Calculated properties

r²SCAN gives the (112) surface plane of tetragonal barium carbodiimide an ionisation energy of 3.84 eV.

r²SCAN predicts that Cu3Al in I4/mmm (no spin) has a mass density of 7.52 g cm⁻³, a cohesive energy per atom of 4.02 eV atom⁻¹ and a total density of states (TDOS) at E$_F$ of 0.306 per eV per atom.

r²SCAN gives interstitial H in Ti16Os16Ir16Ga15Ge in I-42m a binding energy of an extra hydrogen atom to the host lattice of -1.13 eV, a lattice volume expansion due to a single hydrogen interstitial of 4.0 Å^3 and a net cell magnetic moment change ΔM for one added H atom of 0.00 μ_B.

As measured, Nb3Au (Pm-3n) has a volume of 17.66 Å³/atom (diffraction). r²SCAN predicts that A15 Nb$_3$Au has a V/N of 17.8 A^3/atom.

r²SCAN predicts that the (111) surface plane of Pd$_6$PbTe in Fm$\bar{3}$m (remark: on the Pd3Pb side of (111), with the saddle 0.30 eV below the gas) has a ΔE‡_diss from H$_2$S(g) (r²SCAN) of 0.00 eV.

r²SCAN gives the (01$\bar{1}$) surface plane of CuGeP$_{14}$ in P$\bar{1}$ an E$_{surf}$ of 0.12 J/m².

r²SCAN predicts that Li2BaAl2O2N2 in P42/m has a V/N of 11.9 A^3/atom.

r²SCAN gives Mo6Zn3GeN2 in R32 a theoretical band-gap energy of 0.00 eV.

r2SCAN+U gives CuNbWO6 in R3, rhombohedral a modulus of rigidity of 39 GPa and a modulus of elasticity of 107 GPa.

r²SCAN predicts that MgTiTeO6 in P321 has a mass density of 4.99 g cm⁻³, an energy relative to the most stable decomposition products of 5 meV per atom and a cohesive energy per atom of 5.16 eV atom⁻¹.

r2SCAN+U predicts that LiNi2TiSi2O8 in Pc has a largest atom-resolved magnetic moment of 1.72 μ_B, a magnetization of 0.00 T and an energy change from FM to the most stable non-FM ordering of -9.4 meV per magnetic atom.

HSE predicts that GdYGaAlO$_6$ in P$\bar{1}$ has a ΔH$_f$ of -3.12 eV atom⁻¹.

r²SCAN gives K$_2$PtC$_2$ in P$\bar{3}$m1 a V/N of 23.7 A^3/atom.

r²SCAN predicts that Mg$_{26}$O$_{25}$ in Pmmm has a weighted surface energy γ̄ (Wulff shape) of 0.21 J/m², a dominant facet family's share of the equilibrium crystal shape (ECS) area of 86 %, a Wulff shape flatness of 12.67, an elongation of the equilibrium morphology of 1 and a Wulff crystal sphericity of 0.38.

r2SCAN+rVV10 gives Ag$_3$Al$_5$S$_9$ in P1 (spin-unpolarized) a mass density of 3.44 g cm⁻³ and a cohesive energy per atom of 4.23 eV atom⁻¹.

HSE gives ordered SiSe$_{1.5}$S$_{0.5}$ in Cm a theoretical band-gap energy of 2.90 eV.

r²SCAN gives PdTa$_4$S$_8$ in P6$_3$/mmc a ΔH$_f$ of -1.13 eV atom⁻¹.

r2SCAN+U gives KCa6O6(O2) in P4/nmm a V/N of 14.1 A^3/atom.

r²SCAN gives the (0001) surface plane of Zr$_4$Be$_2$Si$_2$C$_7$ in P$\bar{3}$m1 an E$_{vac}$ − E$_F$ of 5.22 eV.

HSE gives CdBe4Te5 in I-4m2 a theoretical band-gap energy of 2.48 eV.

r²SCAN gives the (011) surface plane of CrVO4-type iron(III) vanadate an E$_{surf}$ of 0.52 J/m².

r2SCAN+rVV10 gives the (103) surface plane of Mg$_3$Se$_2$S in Immm an E$_{surf}$ of 0.55 J/m².

r2SCAN+U gives the (001) surface plane of RhTi$_{23}$O$_{48}$ in Cm (on: anion) an adsorption energy of atomic hydrogen on a surface anion of -1.65 eV.

r²SCAN predicts that Al2V4O13 in C2/m has a net magnetic moment μ of 0.00 μB/atom.